trigonal MgSnP2 (P3m1, #156)
functional: GGA-PBE
remark: doubtful
elastic constant C44: 17.74 GPa
Hill-averaged Poisson ratio: 0.317
polycrystalline longitudinal elastic wave velocity vl: 4.940 km/s
vt (polycrystal): 2.557 km/s
θD from elastic constants: 288.9 K

HfTi3Al2C2 (P3m1)
functional: MACE-MPA-0 (machine-learned potential)
elastic constant C44: 85.34 GPa
Hill-averaged Poisson ratio: 0.241
polycrystalline longitudinal elastic wave velocity vl: 6.588 km/s
vt (polycrystal): 3.850 km/s
θD from elastic constants: 520.1 K

trigonal RuNi2Ge6 (P-3m1, #164)
functional: DFT-LDA
elastic constant C44: 30.65 GPa
Hill-averaged Poisson ratio: 0.399
polycrystalline longitudinal elastic wave velocity vl: 4.732 km/s
vt (polycrystal): 1.939 km/s
θD from elastic constants: 262.1 K

tetragonal ordered YSc0.5In0.5N2 (I-4m2, #119)
functional: PET-MAD-S 1.6 (machine-learned potential)
elastic constant C44: 114.0 GPa
Hill-averaged Poisson ratio: 0.235
polycrystalline longitudinal elastic wave velocity vl: 7.295 km/s
vt (polycrystal): 4.296 km/s
θD from elastic constants: 596.8 K

hexagonal MgCu2ZrO4 (P-6m2, #187)
functional: rigid-ion Morse (force field)
elastic constant C44: 57.80 GPa

AlIn2P2As (I-4m2)
functional: PET-OMAD-S (machine-learned potential)
elastic constant C44: 39.92 GPa

Pt (Fm-3m)
functional: PBE+rVV10L
elastic constant C44: 69.65 GPa
Hill-averaged Poisson ratio: 0.395
polycrystalline longitudinal elastic wave velocity vl: 4.031 km/s
vt (polycrystal): 1.676 km/s
θD from elastic constants: 226.6 K
experiment: C44 = 76.5 GPa (fcc), Poisson's ratio = 0.39 (298 K, annealed), longitudinal speed of sound = 4075 m/s, or 4.075 km/s (fcc), transverse speed of sound = 1.76 km/s, Debye temperature = 225 K (average value)

TaSiC2 (P-4m2)
functional: MACE-MPA-0 (machine-learned potential)
elastic constant C44: 23.43 GPa
Hill-averaged Poisson ratio: 0.380
polycrystalline longitudinal elastic wave velocity vl: 5.095 km/s
vt (polycrystal): 2.244 km/s
θD from elastic constants: 328.4 K

cubic HfIr3 (Pm-3m, #221)
functional: r²SCAN+rVV10
elastic constant C44: 232.3 GPa
Hill-averaged Poisson ratio: 0.263
polycrystalline longitudinal elastic wave velocity vl: 5.125 km/s
vt (polycrystal): 2.906 km/s
θD from elastic constants: 388.7 K

tetragonal AlPO4 (I-4, #82)
functional: PET-OMAD-S (machine-learned potential)
elastic constant C44: 19.04 GPa
Hill-averaged Poisson ratio: 0.080
polycrystalline longitudinal elastic wave velocity vl: 4.774 km/s
vt (polycrystal): 3.226 km/s
θD from elastic constants: 417.8 K
experiment: AlPO4 (α-quartz type, P3121): Poisson's ratio = 0.09 (298 K, Hill average from single-crystal constants, ultrasonic pulse), longitudinal speed of sound = 5.29 km/s (298 K, Hill average from single-crystal constants, ultrasonic pulse), transverse speed of sound = 3.55 km/s (298 K, Hill average from single-crystal constants, ultrasonic pulse), Debye temperature = 492.5 K (298 K, from elastic constants, ultrasonic pulse)

trigonal ordered HgS0.5Se0.5 (P3m1, #156)
functional: Stillinger-Weber (force field)
elastic constant C44: 19.19 GPa
Hill-averaged Poisson ratio: 0.340
polycrystalline longitudinal elastic wave velocity vl: 3.314 km/s
vt (polycrystal): 1.631 km/s
θD from elastic constants: 182.8 K

trigonal HfZrCN (P3m1, #156)
functional: PET-MAD-S 1.6 (machine-learned potential)
elastic constant C44: 105.6 GPa
Hill-averaged Poisson ratio: 0.237
polycrystalline longitudinal elastic wave velocity vl: 6.405 km/s
vt (polycrystal): 3.759 km/s
θD from elastic constants: 537.9 K

tetragonal Mn4CoNi5 (P4/mmm, #123)
functional: PET-OMat-S (machine-learned potential)
remark: doubtful: it relaxed to a cell whose proportions differ from the given one's by over 8%
elastic constant C44: 101.8 GPa

tetragonal NiCdInZn (P4mm, #99)
functional: MACE-MPA-0 (machine-learned potential)
elastic constant C44: 35.49 GPa
Hill-averaged Poisson ratio: 0.420

trigonal ordered KSnP0.5Sb0.5 (P3m1, #156)
functional: PET-MAD-S 1.6 (machine-learned potential)
elastic constant C44: 18.61 GPa
Hill-averaged Poisson ratio: 0.240
polycrystalline longitudinal elastic wave velocity vl: 3.591 km/s
vt (polycrystal): 2.101 km/s
θD from elastic constants: 216.3 K

InGaAlSb3 (P63mc)
functional: GGA-PBEsol
elastic constant C44: 20.02 GPa
Hill-averaged Poisson ratio: 0.284
empirically predicted hardness HV: 3.659 GPa
polycrystalline longitudinal elastic wave velocity vl: 3.933 km/s
vt (polycrystal): 2.161 km/s
θD from elastic constants: 228.9 K

tetragonal P2Se (I41/amd, #141)
functional: PET-OMAD-S (machine-learned potential)
elastic constant C44: 67.06 GPa
Hill-averaged Poisson ratio: 0.221
polycrystalline longitudinal elastic wave velocity vl: 6.039 km/s
vt (polycrystal): 3.615 km/s
θD from elastic constants: 464.2 K

tetragonal Lu6ZnGeC2 (P4/mmm, #123)
functional: PET-MAD-S 1.6 (machine-learned potential)
elastic constant C44: 62.89 GPa

Sr3PCl3 (Pm-3m)
functional: GGA-PBEsol
elastic constant C44: 16.15 GPa
Hill-averaged Poisson ratio: 0.239
polycrystalline longitudinal elastic wave velocity vl: 4.678 km/s
vt (polycrystal): 2.739 km/s
θD from elastic constants: 290.3 K

CdZnS2 (P3m1)
functional: MACE-MPA-0 (machine-learned potential)
elastic constant C44: 18.02 GPa

W (Im-3m)
functional: GGA-PBE
elastic constant C44: 143.4 GPa
experiment: C44 = 160.83 GPa (cubic, single crystal, 297 K)

tetragonal Ru4HfTaSi4 (P4/mmm, #123)
functional: PET-OMat-S (machine-learned potential)
elastic constant C44: 51.07 GPa
Hill-averaged Poisson ratio: 0.357
polycrystalline longitudinal elastic wave velocity vl: 5.538 km/s
vt (polycrystal): 2.611 km/s
θD from elastic constants: 352.6 K

hexagonal YZnSi (P-62m, #189)
functional: PET-OMat-S (machine-learned potential)
elastic constant C44: 59.58 GPa
Hill-averaged Poisson ratio: 0.310
polycrystalline longitudinal elastic wave velocity vl: 4.947 km/s
vt (polycrystal): 2.595 km/s
θD from elastic constants: 322.2 K

Cd2AsCl (P3m1)
functional: PET-OMat-S (machine-learned potential)
elastic constant C44: 4.86 GPa
Hill-averaged Poisson ratio: 0.348
polycrystalline longitudinal elastic wave velocity vl: 2.787 km/s
vt (polycrystal): 1.344 km/s
θD from elastic constants: 142.8 K

tetragonal NaLaRu2O6 (P4/mmm, #123)
functional: MACE-MPA-0 (machine-learned potential)
elastic constant C44: 41.30 GPa
Hill-averaged Poisson ratio: 0.374
polycrystalline longitudinal elastic wave velocity vl: 6.206 km/s
vt (polycrystal): 2.784 km/s
θD from elastic constants: 402.8 K

hexagonal BaGaBO3F2 (P-62c, #190), on the lattice of BaAlBO3F2
functional: SevenNet-0 (machine-learned potential)
elastic constant C44: 33.97 GPa

B1 LaTe
functional: DFT-LDA
elastic constant C44: 7.49 GPa
Hill-averaged Poisson ratio: 0.339
polycrystalline longitudinal elastic wave velocity vl: 3.815 km/s
vt (polycrystal): 1.883 km/s
θD from elastic constants: 197.7 K
experiment: Debye temperature = 175 K (NaCl type, calorimetric, from specific heat at helium temperatures)

hexagonal ordered W0.5Mo0.5N (P63/mmc, #194)
functional: PET-MAD-S 1.6 (machine-learned potential)
elastic constant C44: 192.0 GPa
Hill-averaged Poisson ratio: 0.262
polycrystalline longitudinal elastic wave velocity vl: 6.434 km/s
vt (polycrystal): 3.656 km/s
θD from elastic constants: 560.2 K

rhombohedral PdCo3 (R-3m, #166)
functional: MACE-MPA-0 (machine-learned potential)
elastic constant C44: 85.01 GPa
Hill-averaged Poisson ratio: 0.283
polycrystalline longitudinal elastic wave velocity vl: 5.727 km/s
vt (polycrystal): 3.148 km/s
θD from elastic constants: 453.6 K

wurtzite InSb
functional: PBE+D3(BJ)
remark: doubtful
elastic constant C44: 15.40 GPa
Hill-averaged Poisson ratio: 0.310
empirically predicted hardness HV: 2.729 GPa
polycrystalline longitudinal elastic wave velocity vl: 3.422 km/s
vt (polycrystal): 1.796 km/s
θD from elastic constants: 182.7 K
experiment: InSb (F-43m): Knoop hardness = 2.16 GPa, longitudinal speed of sound = 3.66 km/s (298 K), transverse speed of sound = 1.91 km/s (293 K), Debye temperature = 200 K (calorimetric, limit at 0 K); InSb (sphalerite, F-43m): Poisson's ratio = 0.27

hexagonal ordered W0.5Mo0.5STe (P-6m2, #187)
functional: r²SCAN+rVV10
elastic constant C44: 17.14 GPa

rhombohedral ordered Sc0.75In0.25N (R-3m, #166)
functional: PET-OMat-S (machine-learned potential)
elastic constant C44: 98.61 GPa